crystal; symmetry; case; theory; remark; result; experiment
Cu2ZnSnSe3Te; Cm, #8; +2.4% biaxial strain in the (001) plane, other dimensions held; DFT-LDA; -; density of states within about 0.2 eV of the Fermi level 0.134 states/eV per atom; -
SrNi2Si2; I4/mmm, #139; -3.6% biaxial strain in the (001) plane; HSE06 hybrid DFT; -; "density of states within about 0.2 eV of the Fermi level 0.438 states/eV per atom; energy relative to the unstrained cell 21.66 meV/atom; mean in-plane stress, positive in tension -4.589 GPa"; -
MnCo2Ga3; P4/mmm, #123; -2.4% biaxial strain in the (110) plane; r2SCAN meta-GGA; -; "density of states within about 0.2 eV of the Fermi level 0.379 states/eV per atom; spin polarisation near the Fermi level -17.95 %; largest spin moment on one atom 3.149 μB; energy relative to the unstrained cell 12.53 meV/atom; mean in-plane stress, positive in tension -7.094 GPa"; -
TiMoC; Pmn21, #31; -; HSE12+SOC; -; density of states within about 0.2 eV of the Fermi level 0.103 states/eV per atom; -
ZrNb2Si6; C222, #21; -; WC; -; density of states within about 0.2 eV of the Fermi level 0.231 states/eV per atom; -
TaRuIrRh; Pmmm, #47; -; HSE06 hybrid DFT; -; "density of states within about 0.2 eV of the Fermi level 0.447 states/eV per atom; mean Fermi velocity 6.589 10⁵ m/s"; -
TiNbVW; F-43m, #216; -; AM05; -; "density of states within about 0.2 eV of the Fermi level 1.632 states/eV per atom; mean Fermi velocity 3.912 10⁵ m/s"; -
Ir3Pt; R-3m, #166; -; WC; -; "density of states within about 0.2 eV of the Fermi level 1.080 states/eV per atom; mean Fermi velocity 5.264 10⁵ m/s"; -
Hf2ZrPb3; Cmmm, #65; -; r2SCAN+rVV10; -; density of states within about 0.2 eV of the Fermi level 0.376 states/eV per atom; -
BaCaGeBi; Pmmm, #47; -; DFT (PBEsol); -; "density of states within about 0.2 eV of the Fermi level 0.493 states/eV per atom; mean Fermi velocity 7.269 10⁵ m/s; shear modulus (Hill average) 21.10 GPa; Young's modulus (Hill average) 53.29 GPa; Poisson's ratio (Hill average) 0.263; longitudinal speed of sound in a polycrystal 3.221 km/s"; -
VB3; C2/m, #12; -; DFT-LDA; -; density of states within about 0.2 eV of the Fermi level 0.179 states/eV per atom; -
Mg2NbPd3; P4/mmm, #123; -1% biaxial strain in the (100) plane; DFT (PBEsol); -; "density of states within about 0.2 eV of the Fermi level 0.406 states/eV per atom; energy relative to the unstrained cell 2.366 meV/atom; mean in-plane stress, positive in tension -2.581 GPa"; -
Mg2Y3Sn; P-3m1, #164; -; r2SCAN meta-GGA; -; "density of states within about 0.2 eV of the Fermi level 0.604 states/eV per atom; Drude plasma energy (mean over directions) 2.467 eV; Drude plasma energy (in the basal plane) 2.088 eV; Drude plasma energy (along c) 3.087 eV; resistivity times mean free path, ρλ (mean over directions) 30.63 10⁻¹⁶ Ω m²; resistivity times mean free path, ρλ (in the basal plane) 40.22 10⁻¹⁶ Ω m²"; -
In3SbSe2; I4/mmm, #139; -; DFT (PBEsol); -; "density of states within about 0.2 eV of the Fermi level 0.332 states/eV per atom; shear modulus (Hill average) 25.64 GPa; Young's modulus (Hill average) 67.04 GPa; elastic constant C11 87.69 GPa; elastic constant C12 51.38 GPa; elastic constant C13 28.30 GPa"; -
CuSc2O; R3m, #160; -; DFT (PBEsol); -; "density of states within about 0.2 eV of the Fermi level 0.788 states/eV per atom; mean Fermi velocity 2.329 10⁵ m/s; shear modulus (Hill average) 45.44 GPa; Young's modulus (Hill average) 120.8 GPa; elastic constant C11 179.4 GPa; elastic constant C12 86.85 GPa"; -
tetragonal BaNi2As2; I4/mmm, #139; -; r2SCAN meta-GGA; -; "density of states within about 0.2 eV of the Fermi level 0.711 states/eV per atom; Drude plasma energy (mean over directions) 4.566 eV; Drude plasma energy (in the basal plane) 5.237 eV; Drude plasma energy (along c) 2.772 eV; resistivity times mean free path, ρλ (mean over directions) 11.71 10⁻¹⁶ Ω m²; resistivity times mean free path, ρλ (in the basal plane) 9.000 10⁻¹⁶ Ω m²"; plasma energy 4.33 eV (single crystal, in the basal plane, 300 K, reflectance), plasma energy 4.33 eV (roughly, in the basal plane, from the sum rule up to 7,500 cm⁻¹, at 300 K, by optical reflectance, on a single crystal)
TiWCrC3; P3m1, #156; on the lattice of TiWTaC3; N12; -; "density of states within about 0.2 eV of the Fermi level 0.502 states/eV per atom; spin polarisation near the Fermi level 21.04 %; largest spin moment on one atom 1.812 μB"; -
HfV5; Cmmm, #65; -; HSE06 hybrid DFT; -; density of states within about 0.2 eV of the Fermi level 1.127 states/eV per atom; -
TaCuAl; I4mm, #107; -; WC; -; "density of states within about 0.2 eV of the Fermi level 0.415 states/eV per atom; mean Fermi velocity 5.084 10⁵ m/s"; -
HfPd2P2; P-3m1, #164; -; AM05; -; density of states within about 0.2 eV of the Fermi level 0.610 states/eV per atom; -
Ta2GaGe; R3m, #160; -; rev-vdW-DF2; -; "density of states within about 0.2 eV of the Fermi level 0.618 states/eV per atom; mean Fermi velocity 5.058 10⁵ m/s"; -
Cd2Ag3; Immm, #71; -3% uniaxial strain along [001]; vdW-DF3-opt1; -; density of states within about 0.2 eV of the Fermi level 0.280 states/eV per atom; -
Sc3RuAg2; P4/mmm, #123; -; r2SCAN meta-GGA; -; "density of states within about 0.2 eV of the Fermi level 0.613 states/eV per atom; Drude plasma energy (mean over directions) 4.896 eV; Drude plasma energy (in the basal plane) 4.641 eV; Drude plasma energy (along c) 5.369 eV; resistivity times mean free path, ρλ (mean over directions) 11.50 10⁻¹⁶ Ω m²; resistivity times mean free path, ρλ (in the basal plane) 12.89 10⁻¹⁶ Ω m²"; -
A15 trichromium silicide; -; -3% biaxial strain in the (111) plane; OFR2; -; "density of states within about 0.2 eV of the Fermi level 0.640 states/eV per atom; energy relative to the unstrained cell 35.60 meV/atom; mean in-plane stress, positive in tension -18.00 GPa"; -
HfRhPtSi; I-4m2; -; DFT (PBEsol); -; "density of states within about 0.2 eV of the Fermi level 0.602 states/eV per atom; mean Fermi velocity 3.573 10⁵ m/s; Drude plasma energy (mean over directions) 4.153 eV; resistivity times mean free path, ρλ (mean over directions) 13.07 10⁻¹⁶ Ω m²; resistivity times mean free path, ρλ (along c) 13.15 10⁻¹⁶ Ω m²"; -
Sc2HfN; Immm, #71; -1.2% biaxial strain in the (001) plane; r2SCAN+SOC; -; "density of states within about 0.2 eV of the Fermi level 0.743 states/eV per atom; mean Fermi velocity 2.827 10⁵ m/s"; -
Ta2Mo3; R-3m, #166; on the lattice of V2Mo3; r2SCAN+SOC; -; density of states within about 0.2 eV of the Fermi level 0.438 states/eV per atom; -
Cr5Ta; P6/mmm, #191; -; DFT (PBEsol); -; "density of states within about 0.2 eV of the Fermi level 0.858 states/eV per atom; shear modulus (Hill average) 63.83 GPa; Young's modulus (Hill average) 176.3 GPa; Poisson's ratio (Hill average) 0.381; longitudinal speed of sound in a polycrystal 5.909 km/s; transverse speed of sound in a polycrystal 2.594 km/s"; -
Zn2Si; Fm-3m, #225; -1% biaxial strain in the (001) plane; DFT-LDA; -; "density of states within about 0.2 eV of the Fermi level 0.216 states/eV per atom; mean Fermi velocity 10.17 10⁵ m/s; energy relative to the unstrained cell 0.986 meV/atom; mean in-plane stress, positive in tension -0.875 GPa"; -
Bi2Te3-type indium(III) telluride; -; -; optB88-vdW; doubtful: the result may owe much to the strain of another method's geometry; density of states within about 0.2 eV of the Fermi level 0.319 states/eV per atom; -
HfTaB4; P6/mmm; -; WC; -; density of states within about 0.2 eV of the Fermi level 0.214 states/eV per atom; -
Nb2ZnCl6; C2/m, #12; on the lattice of Nb2CdCl6; DFT-LDA; -; density of states within about 0.2 eV of the Fermi level 0.266 states/eV per atom; -